With SevenNet-l3i5 (machine-learned potential), we obtain for manganese arsenide (MnAs) in Pnma a volume of 14.4 Å³/atom. Calculations on C5H3Cl2HgI2N in C2/c with MACE-MPA-0+D3(BJ) (machine-learned potential) yield a volume of 20.4 Å³/atom. Experiment gives it a volume of 19.44 Å³/atom (110 K, diffraction).